Computed values

rev-vdW-DF2 run on tetragonal TlS [I4/mcm] finished: lattice constant a = 7.800 Å, lattice parameter c = 6.909 Å; vs expt.: a = 7.77, c = 6.79 Å (TlSe type, polycrystal, X-ray diffraction)
r²SCAN+D3 run on half-Heusler TiCoSb [F-43m] finished: net magnetization = 0.0 μB/atom
optB86b-vdW run on rock-salt CoO [Fm-3m] finished: atomic volume = 9 Å^3/atom; vs expt.: volume 9.65 Å³/atom (diffraction)
GGA-PBEsol run on ilmenite-type NaBiO3 finished: lattice constant a = 5.603 Å, lattice parameter c = 16.050 Å; vs expt.: a = 5.567, c = 15.989 Å (ilmenite, powder neutron diffraction)
vdW-DF2 run on B33 ZrPd finished: lattice constant a = 3.496 Å, lattice parameter b = 10.638 Å, lattice parameter c = 4.445 Å
HSE06+D3 run on As2O5 [P212121] finished: atomic volume = 12 Å^3/atom; vs expt.: volume 12.07 Å³/atom (diffraction)
r²SCAN+U run on CoCO3 [R-3c] finished: elastic modulus C33 = 160 GPa, elastic modulus C44 = 54.5 GPa, elastic modulus C66 = 76.9 GPa
HSE run on orthorhombic ZnAs finished: calculated minimum direct band gap = 1.37 eV